vacancy-ordered double perovskite cesium chlorostannate, Te substitutional on Sn, substitution level 1/4
functional: HSE06@PBE
calculated maximum bandgap in the neighbourhood of the Fermi energy: 3.324 eV
calculated energy gap between occupied and unoccupied states: 3.324 eV
experimental value: undoped Cs2SnCl6 (Fm-3m): optical gap 4.39 eV (powder, UV-vis absorption edge)

cubic trihafnium tetranitride, C substitutional on N, substitution level 1/16
functional: WC
calculated maximum bandgap in the neighbourhood of the Fermi energy: 0.792 eV
calculated energy gap between occupied and unoccupied states: 0.000 eV
experimental value: undoped Hf3N4 (cubic (c-Hf3N4), I-43d): band gap 1.8 eV

hexagonal ordered Si$_{0.5}$Ge$_{0.5}$ (P6$_{3}$mc)
functional: WC
calculated maximum bandgap in the neighbourhood of the Fermi energy: 0.217 eV
calculated energy gap between occupied and unoccupied states: 0.217 eV
experimental value: Si0.5Ge0.5 (alloy, amorphous): optical gap 1.43 eV (film, hydrogenated a-Si,Ge:H, about 50 at.% Ge, magnetron sputtered, Tauc plot)

orthorhombic Ga$_{3}$PAsSb (Imm2), neutral Sb monovacancy, supercell size: 30 atoms
functional: DFT-PBEsol
calculated maximum bandgap in the neighbourhood of the Fermi energy: 0.299 eV
calculated energy gap between occupied and unoccupied states: 0.000 eV

Bi3Sb3SeTe8 (P1)
functional: hybrid DFT (HSE06)
remark: doubtful: differences from other cells or methods may come from unequal k-meshes, smearings or other settings
calculated maximum bandgap in the neighbourhood of the Fermi energy: 0.372 eV
calculated energy gap between occupied and unoccupied states: 0.372 eV

trigonal GeSi$_{2}$ (P3m1), As substitutional on Si (next to 3 Ge and 1 Si), substitution level 1/16
functional: DFT-PBE
calculated maximum bandgap in the neighbourhood of the Fermi energy: 0.203 eV
calculated energy gap between occupied and unoccupied states: 0.000 eV

dolomite-type SrB$_{2}$SnO$_{6}$
functional: vdW-DF-cx
calculated maximum bandgap in the neighbourhood of the Fermi energy: 3.967 eV
calculated energy gap between occupied and unoccupied states: 3.967 eV

trigonal SnSi$_{5}$C$_{6}$ (P3m1), neutral Si monovacancy (site 1 of 5), supercell size: 36 atoms
functional: DFT-PBE
remark: doubtful: the moment doesn't fit the electron count, so bands are partly filled on this k-mesh
calculated maximum bandgap in the neighbourhood of the Fermi energy: 0.308 eV
calculated energy gap between occupied and unoccupied states: 0.000 eV

trigonal ordered In$_{0.75}$Ga$_{0.25}$Se$_{0.75}$S$_{0.25}$ (P3m1), neutral S monovacancy, supercell size: 32 atoms
functional: HSE06@PBE
calculated maximum bandgap in the neighbourhood of the Fermi energy: 0.989 eV
calculated energy gap between occupied and unoccupied states: 0.989 eV

GeSi7 (Amm2), Bi substituting for Ge, 1 in 4
functional: LAK
calculated maximum bandgap in the neighbourhood of the Fermi energy: 0.689 eV
calculated energy gap between occupied and unoccupied states: 0.000 eV

alpha-aluminium trifluoride
functional: r2SCAN0
calculated maximum bandgap in the neighbourhood of the Fermi energy: 11.61 eV
calculated energy gap between occupied and unoccupied states: 11.61 eV
experimental value: band gap 11.0 eV (approximate value)

orthorhombic antimony selenide iodide (Pnma), S substitutional on I, substitution level 1/8
functional: r2SCANh
remark: doubtful: the k-mesh, or the interpolation on it, may be too coarse
calculated maximum bandgap in the neighbourhood of the Fermi energy: 1.599 eV
total spin moment per cell: 0.500 μ_B
maximum local spin moment: 0.110 μ_B
experimental value: undoped SbSeI (Pnma): band gap 1.7 eV (single crystal, indirect)

cubic trilithium antimonide
functional: PBE0
calculated maximum bandgap in the neighbourhood of the Fermi energy: 1.909 eV
calculated energy gap between occupied and unoccupied states: 1.909 eV
experimental value: band gap 1.25 eV (β)

monoclinic ordered Sn$_{0.1}$Si$_{0.9}$ (Cm)
functional: PBE0
calculated maximum bandgap in the neighbourhood of the Fermi energy: 1.135 eV
calculated energy gap between occupied and unoccupied states: 1.135 eV

A-lanthanum sesquioxide, neutral O monovacancy (4-fold site), supercell size: 30 atoms
functional: DFT-PBE
calculated maximum bandgap in the neighbourhood of the Fermi energy: 3.074 eV
calculated energy gap between occupied and unoccupied states: 0.541 eV
experimental value: undoped La2O3 (P-3m1): band gap 5.7 eV

ScAl3O6 (R3)
functional: r2SCANh
calculated maximum bandgap in the neighbourhood of the Fermi energy: 6.821 eV
calculated energy gap between occupied and unoccupied states: 6.821 eV